[PET-OMAD-S (machine-learned potential)] Ga2Al3N4P in I-4m2: volume = 12.2 Å³ per atom
[PBEsol] FeB-type TiB: volume = 10.4 Å³ per atom [expt.: volume = 10.67 Å³/atom (diffraction)]
[SevenNet-l3i5 (machine-learned potential)] KAgO2 in Pmmm: volume = 17.1 Å³ per atom
[PBEsol] hexagonal Ni3In: volume = 12.5 Å³ per atom
[PBEsol] Cd6TeS5 in P31m: volume = 26.2 Å³ per atom
[PBEsol] Ru2B3 in P63/mmc, 10 GPa: volume = 9.0 Å³ per atom [expt.: Ru2B3 (P63/mmc) at ambient pressure: volume = 9.36 Å³/atom (diffraction)]
[HSE06] Cd5MgS3Te3 in Cm: volume = 29.6 Å³ per atom
[HSE06] Mg3Cd2ZnTe6 in P-4m2, +0.5% uniaxial strain along [001]: volume = 33.4 Å³ per atom
[r2SCAN] W5Cu in P4/mmm: volume = 15.2 Å³ per atom
[LDA] TiTaFeCo in F-43m, -2% biaxial strain in the (001) plane (remark: doubtful): volume = 12.8 Å³ per atom
[MEAM (force field)] MnFe4 in C2/m: volume = 11.8 Å³ per atom
[PET-OMAD-S (machine-learned potential)] Ruddlesden-Popper Sr2SnO4 in I4/mmm, -1% axial strain in the [110] direction: volume = 14.7 Å³ per atom
[PBEsol] MgZr4N5 in Immm: volume = 11.6 Å³ per atom
[TM] hexagonal close-packed Al, 5 GPa: volume = 15.1 Å³ per atom [expt.: Al (Fm-3m) at ambient pressure: volume = 16.41 Å³/atom (diffraction)]
[HSE06] HfAu4Zn in C2/m: volume = 17.6 Å³ per atom
[SevenNet-l3i5+D3(BJ) (machine-learned potential)] Pb2ScBiO6 in R-3, +1.5% axial strain in the [0001] direction: volume = 14.4 Å³ per atom
[rVV10] C40H24S2 in P-1: volume = 10.1 Å³ per atom [expt.: volume = 10.57 Å³/atom (200 K, diffraction)]
[PET-OMAD-S+D3(BJ) (machine-learned potential)] K3BiAs6Se12 in P-3, +1% uniaxial strain along [1-100]: volume = 25.5 Å³ per atom
[r2SCAN] CuZnAlSe3 in Cm: volume = 22.0 Å³ per atom
[PET-OMat-S (machine-learned potential)] Ta2AsP in Imm2, Imm2 order with 33% unlike pairs: volume = 16.8 Å³ per atom
[HSE06] KMnCl3 in Pm-3m, 1 GPa: volume = 24.9 Å³ per atom
[PBEsol] Ti2TaCu6 in P6/mmm, 4.5 GPa: volume = 12.7 Å³ per atom
[SevenNet-l3i5 (machine-learned potential)] Ti3Nb2V2N7 in R3m, 5 GPa: volume = 9.6 Å³ per atom
[SevenNet-l3i5 (machine-learned potential)] Ba3Ga4Sn2 in C2/m: volume = 31.6 Å³ per atom